WCoIr (space group Imm2, no. 44) / DFT (PBEsol) / ν_VRH: 0.298 / longitudinal acoustic velocity (polycrystalline average): 5.355 km/s / S-wave velocity of the polycrystalline material: 2.873 km/s / Debye temperature Θ_D from the average sound velocity: 402.9 K
LuNaSSe (space group R3̄m, no. 166) / r2SCAN+D4 / ΔH_f: -1.83 eV per atom
FrLi₃S₂ (space group P3̄m1, no. 164) / DFT (PBEsol) / calculated band gap E_g: 2.45 eV
NaAlSi (space group P6̄m2, no. 187) / PET-OMAD-S (machine-learned potential) / volume: 23.3 Å³ per atom [lab value: NaAlSi (P4/nmm): volume = 21.03 Å³/atom (diffraction)]
BaMnSn (space group P4/nmm, no. 129) / M06-SX / net spin moment: 0.00 μ_B/atom
Ti2Ge5C7 (space group R3m), +2.4% biaxial strain in the (0001) plane / DFT (PBEsol) / lowest ω_opt(Γ) (< 0 if imaginary): 57.35 cm⁻¹ / mean electronic dielectric constant ε_∞: 11.19 / mean long-wavelength refractive index: 3.345
CoSi₂ (space group I4/mcm, no. 140), on the lattice of CoGe2 / HSE12 / calculated band gap E_g: 0.00 eV
RuAl2 (space group Fddd), -1.5% uniaxial strain along [010] / HISS / volume: 13.3 Å³ per atom
Sc4GeSe2P (space group P2/m) / MACE-MPA-0 (machine-learned potential) / lowest ω_opt(Γ) (< 0 if imaginary): 97.62 cm⁻¹
LiNbOsPb (space group F-43m) / DFT-LDA (remark: doubtful) / mean electronic dielectric constant ε_∞: 27.92 / mean long-wavelength refractive index: 5.284
PdNiO₂ (space group R3̄m, no. 166) / DFT (PBEsol) (remark: without LO-TO splitting) / highest-frequency Γ mode without LO–TO splitting: 624 cm⁻¹
Sr2Au3Ge (space group R-3m), +1.5% biaxial strain in the (0001) plane, other dimensions held / HSE06 hybrid DFT (remark: without LO-TO splitting) / highest-frequency Γ mode without LO–TO splitting: 133 cm⁻¹
NbNi₂Al (space group P4/mmm, no. 123) / r2SCAN meta-GGA / electron-phonon resistivity at 300 K: 11.5 uOhm cm
Ge₂Sn₅Si (space group Cmm2, no. 35) / r2SCAN meta-GGA / volume: 31.7 Å³ per atom
PtSeO₄ (space group I4̄, no. 82) / B1WC / calculated minimum direct band gap: 2.894 eV
KLiCdO₂ (space group P3m1, no. 156) / r2SCAN meta-GGA / mean electronic dielectric constant ε_∞: 3.647 / mean long-wavelength refractive index: 1.910